Task: estimate the B3LYP result for AgLaNb2O7 in I-4m2.
Answer: theoretical minimum vertical band gap 2.730 eV

Task: estimate the HSE06@PBE result for trigonal Se (+2% [11-20] uniaxial strain).
Answer: theoretical minimum vertical band gap 1.754 eV
In experiments on unstrained Se (P3221), the smallest direct gap is 1.95 eV (at an unstated temperature).

Task: estimate the HSE06@PBE result for Rb2PtS2 in No. 71 ((001) biaxial strain, ε = -3%).
Answer: theoretical minimum vertical band gap 3.064 eV

Q: What does HSE06@PBE give for HgAl2SiO6 in No. 164?
A: The theoretical minimum vertical band gap is 1.831 eV.

Q: What does PBE+D4+U give for a sheet of ZnO (+1.5% biaxial strain in its plane)?
A: The theoretical minimum vertical band gap is 3.282 eV.

Task: estimate the PBEsol+D3(BJ) result for Cd2SeTe in Cm (-1% biaxial strain in the (001) plane).
Answer: theoretical minimum vertical band gap 0.273 eV

Q: What does PBE give for ordered BeZnS1.75Se0.25 in No. 156?
A: The theoretical minimum vertical band gap is 1.980 eV.

Task: estimate the GW (G₀W₀@PBE) result for CaF2 in No. 136.
Answer: theoretical minimum vertical band gap 10.27 eV
As measured, CaF2 (Fm-3m) has a smallest direct gap of 12.1 eV (far-UV reflectance).

Task: estimate the GW (G₀W₀@PBE) result for CdAl2HfO6 in No. 164.
Answer: theoretical minimum vertical band gap 3.332 eV

Task: estimate the LDA result for ScNbO4 in No. 31.
Answer: theoretical minimum vertical band gap 2.560 eV
Experimentally, ScNbO4 (P2/c) has an optical gap of 4.8 eV (from a fit with excitons, not a Tauc plot, at room temperature, by diffuse reflectance, on a powder).

Task: estimate the HSE06 result for Cs2GeI6 in Fm-3m (on the lattice of Cs2SnI6).
Answer: theoretical minimum vertical band gap 0.343 eV

Q: What does MS2 give for ordered AlP0.375As0.625 in No. 6?
A: The theoretical minimum vertical band gap is 1.716 eV.